Simulation summary

Br5 Cs2 Mo1 O1 (I4mm, #107) / HSE06 / largest local magnetic moment (spin contribution): 0.480 Bohr magnetons
Li1 Lu2 O6 Ru1 (P2_1/c, #14), uniaxial strain ∥ [010]: -2.4%, transverse dimensions constant / PBEsol / largest local magnetic moment (spin contribution): 1.606 Bohr magnetons / strain energy Es: 5.362 meV atom⁻¹ / σ_uniaxial (tensile > 0): -6.757 GPa
O6 Ru1 Ta1 V1 (P4_2nm, #102) / r2SCAN (remark: doubtful) / largest local magnetic moment (spin contribution): 1.034 Bohr magnetons
Bi2 Ce1 Li3 (P-3m1, #164), +1.5% biaxial strain in (10-10), no Poisson relaxation / TASK / largest local magnetic moment (spin contribution): 0.965 Bohr magnetons
Cs1 Nd1 S2 (P6_3/mmc, #194), -1.5% biaxial strain parallel to (0001) / PBEsol+SOC / largest local magnetic moment (spin contribution): 2.861 Bohr magnetons / magnitude of the largest atomic orbital magnetic moment: 1.937 Bohr magnetons
Al1 Co1 Mn2 (F-43m, #216), under +4.5% shear between [110] and [001] / optB86b-vdW (remark: doubtful: the run may have ended in a false, metastable or unconverged electronic or spin state) / largest local magnetic moment (spin contribution): 2.881 Bohr magnetons
PtNi3O6 (R3), +3% biaxial strain in the (0001) plane / r2SCAN / largest local magnetic moment (spin contribution): 1.614 Bohr magnetons / strain energy Es: 18.76 meV atom⁻¹ / mean in-plane stress (negative in compression): 10.18 GPa
Cu2 Ni1 O4 Si1 (P2/m, #10) / LAK / largest local magnetic moment (spin contribution): 1.648 Bohr magnetons
Cu1 F3 (C2/m, #12), -2.4% biaxial strain in (001), no Poisson relaxation / rVV10 / largest local magnetic moment (spin contribution): 1.102 Bohr magnetons / strain energy Es: 6.295 meV atom⁻¹ / mean in-plane stress (negative in compression): -3.494 GPa
CaCoMnGe2 (I-4m2) / LAK (remark: doubtful: the run may have ended in a false, metastable or unconverged electronic or spin state) / largest local magnetic moment (spin contribution): 3.606 Bohr magnetons
CoS (P4/nmm) / HISS / largest local magnetic moment (spin contribution): 0.720 Bohr magnetons
Br4 O4 Sc1 V3 (Fmm2, #42) / HISS / largest local magnetic moment (spin contribution): 1.673 Bohr magnetons
Mo1 Se6 Ta1 V2 (R3, #146), under 5 GPa pressure / TASK (remark: doubtful) / largest local magnetic moment (spin contribution): 2.456 Bohr magnetons
Cs2MoF5 (P4/mmm), +1.5% biaxial strain in the (001) plane / HLE17 (remark: not the ground state) / largest local magnetic moment (spin contribution): 2.665 Bohr magnetons
Al1 O3 Ti1 (R-3, #148), -0.5% biaxial strain parallel to (0001) / HSE06 (remark: doubtful: the cells may be in different spin or electronic states, so their differences needn't come from the stated change) / largest local magnetic moment (spin contribution): 0.876 Bohr magnetons
Ba2 Cu1 Ni1 O4 (C2/m, #12), -2% biaxial strain parallel to (001) / HSE06 / largest local magnetic moment (spin contribution): 0.649 Bohr magnetons / strain energy Es: 8.133 meV atom⁻¹ / mean in-plane stress (negative in compression): -4.233 GPa
BaCuAuF6 (C2) / PBEsol+SOC (remark: doubtful: the run may have ended in a false, metastable or unconverged electronic or spin state) / largest local magnetic moment (spin contribution): 0.001 Bohr magnetons
FeWF6 (Fm-3m) / LDA+U / largest local magnetic moment (spin contribution): 3.905 Bohr magnetons
F6 Mo1 V1 (R-3, #148) / HSE06 / largest local magnetic moment (spin contribution): 2.002 Bohr magnetons
Co2GeS4 (I-42m) / PBEsol / largest local magnetic moment (spin contribution): 1.093 Bohr magnetons
Hg1 Mn3 Te4 (Pm, #6) / HSE06 (remark: not the ground state) / largest local magnetic moment (spin contribution): 4.544 Bohr magnetons
Ta2NbTiS8 (Pmm2) / HSE03 / largest local magnetic moment (spin contribution): 0.368 Bohr magnetons
Gd2 O2 S1 (P-3m1, #164), fixed Er2O2S cell / WC / largest local magnetic moment (spin contribution): 6.876 Bohr magnetons [observed: unstrained Gd2 O2 S1 (P-3m1): ordered moment = 6.78 μB (powder, for Gd, 1.8 K, magnetisation plateau above 12 T)]
Br6 Ni1 Pd1 (R-3, #148) / r2SCAN (remark: not the ground state) / largest local magnetic moment (spin contribution): 1.422 Bohr magnetons
YFeO3 (R-3c) / HSE06 / largest local magnetic moment (spin contribution): 4.187 Bohr magnetons
K1 Nd1 Se2 (R-3m, #166) / r2SCAN / largest local magnetic moment (spin contribution): 3.039 Bohr magnetons
F6 Ni2 Sr1 (P-31m, #162) / r2SCAN0 / largest local magnetic moment (spin contribution): 1.820 Bohr magnetons
Ba2 In1 O6 Ru1 (Fm-3m, #225) / B1WC (remark: not the ground state) / largest local magnetic moment (spin contribution): 2.024 Bohr magnetons
Al1 O6 Ru1 Sr2 (Fm-3m, #225) / MS1 (remark: not the ground state) / largest local magnetic moment (spin contribution): 1.940 Bohr magnetons
Cr1 Si1 Te3 (R-3, #148), +0.8% uniaxial deformation along [1-100] / MS1 / largest local magnetic moment (spin contribution): 3.135 Bohr magnetons [observed: unstrained Cr1 Si1 Te3 (layered rhombohedral, R-3): ordered moment = 2.86 μB (single crystal, for Cr, 2 K, dc magnetization)]
F6 Os1 Rb1 (R-3m, #166) / MS-B86bl / largest local magnetic moment (spin contribution): 2.246 Bohr magnetons
Ba1 Cu3 O4 (Cmmm, #65) / sX-LDA (remark: doubtful) / largest local magnetic moment (spin contribution): 0.778 Bohr magnetons